Computed values

crystal  symmetry  case  theory  calculated band gap [eV]  experiment
GaAl2N3  Cc  (010) surface, 4.7 Å film  r2SCAN+rVV10+SOC  1.91  GaAl2N3 (alloy, P63mc): band gap 4.87 eV (film, optical transmittance and reflectance)
Ti₄MoCo₃(110) surface  P4/mmm  4.3 Å film  HSE12  0.00  -
La₃ScN₂O₃  Cm  -  DFT-PBEsol  1.57  -
Ca₆SeTe₅  C2/m  -  DFT-PBEsol  1.38  -
Sr₂PdCuAs₂  P-6m2  -  DFT (LDA)  0.00  -
BiTeSe₄  P-1  2D sheet, 1 layer  HSE06+D3(BJ)  0.00  -
ordered Mg₀.₂Hg₀.₈Se  I-4m2  -  DFT-r2SCAN  0.00  -
ordered Cs₀.₅K₀.₅LiCdO₂  Cm  -  DFT-HSE06  2.73  -
Sc₄NbCo₅  P4/mmm  -  r2SCAN+rVV10  0.00  -
YCo₄Sn₂Ge₄(001) surface  I-42m  12.5 Å film  DFT-PBEsol  0.00  -
ordered LiBa₀.₅Sr₀.₂₅Ca₀.₂₅Bi  C2/m  -  DFT (LDA)  0.29  -
Nb₂MoCo(110) surface  Fm-3m  8.8 Å film  DFT-HSE06  0.00  -
Tl₂ZnF₄(001) surface  I4/mmm  13.8 Å film  HLE16  5.64  -
Pd₄CuSn(010) surface  C2/m  17.2 Å film  AM05  0.00  -
Ag4Zn3  I4/mmm  (100) surface, 7.6 Å film  DFT-HSE06  0.00  -
Ca₃ZrPd₄(110) surface  P4/mmm  7.2 Å film  HISS  0.00  -